Compound; Symmetry; Case; Theory; Remark; Result; observed
YPtSb; F-43m; temperature: 300, bands: hse06, carriers: holes, doping: 19; strained cells' levels (r2SCAN, without spin-orbit coupling); -; valence-band deformation potential 2.1 eV; -
Fe4Co3Sn; R-3m; -; r2SCAN; -; formation enthalpy 0.02 eV atom⁻¹; -
Rb3Ag; P21/m; -; PBEsol; -; "electron-phonon-coupling-weighted log-average phonon energy 3.2 meV; λ⟨ω²⟩ 4 meV²"; -
Sn4Ge4SeS7; P21; -; r2SCAN, averaged at 300 K, over all directions; -; avg. m_h* 0.41 m0; -
Sc2CuSb; I4/mmm; -; r2SCAN; -; V/N 19.4 Å^3/atom; -
Mo4O7F; P1; wavelength: 555, thickness: 200; r2SCAN, for the best-conducting or the mean polarisation; above a zero of ε1 at 0.48 eV that is too damped to count; lowest plasmon energy (best-conducting or mean polarization) 11.74 eV; -
Cr4Ti5GeO18; P1; -; r2SCAN+U; the magnetic order is undecided; magnetic moment 0.21 Bohr magnetons per atom; -
Sc5Si2S3; Pmmn; -; r2SCAN; -; formation enthalpy -1.61 eV atom⁻¹; -
Ca2N; R-3m; -; r2SCAN; -; "product λ⟨ω²⟩ of EPC constant and mean square phonon frequency in r2SCAN, with any SOC correction 116 meV²; electron-phonon-coupling-weighted log-average phonon energy 28.6 meV"; -
MgAl2S4; Imma; -; r2SCAN; -; V/N 23.2 Å^3/atom; MgAl2S4 (Pnma): volume = 19.10 Å³/atom (diffraction)
BeGa2GeN4; Pmn21; -; r2SCAN; -; "mass per unit volume 5.60 g cm⁻³; energy above the convex hull of competing phases 19 meV atom⁻¹; cohesion energy 4.75 eV atom⁻¹"; -
sperrylite (PtAs2); -; -; r2SCAN; -; "mass per unit volume 10.56 g cm⁻³; energy above the convex hull of competing phases -328 meV atom⁻¹; cohesion energy 4.40 eV atom⁻¹"; density = 10.58 g/cm³ (sperrylite, natural crystal)